DFT results

Q: What does DFT-PBEsol give for Mg2ScCrO6 [C2/m, No. 12] (cell parameters taken from Mg2ScMoO6)?
A: The magnetization M is 0.1 μB/atom.

Task: estimate the WC result for D019 Fe3Ga [P63/mmc, No. 194].
Answer: magnetization M 1.6 μB/atom

Q: What does DFT-PBEsol give for TiFe4Al8 [I4/mmm, No. 139] (at 5 GPa)?
A: The magnetization M is 0.3 μB/atom.

Task: estimate the HSEsol result for Hf3Mn3Ru4Ir2 [P4/mmm, No. 123].
Answer: magnetization M 1.0 μB/atom

Task: estimate the DFT-PBEsol result for Gd2Mo2O7 [C2/m].
Answer: magnetization M 1.3 μB/atom
As measured, Gd2Mo2O7 (cubic pyrochlore, Fd-3m) has a saturation moment per atom of 1.436 μB (powder, 2.5 K, magnetisation).

Q: What does DFT-PBEsol give for Fe5PtNi6 [Immm]?
A: The magnetization M is 1.5 μB/atom.

Task: estimate the DFT-PBEsol result for CePt2Zn3 [P6/mmm].
Answer: magnetization M 0.1 μB/atom

Q: What does HISS give for Co6PtNi [C2/m, No. 12]?
A: The magnetization M is 1.6 μB/atom.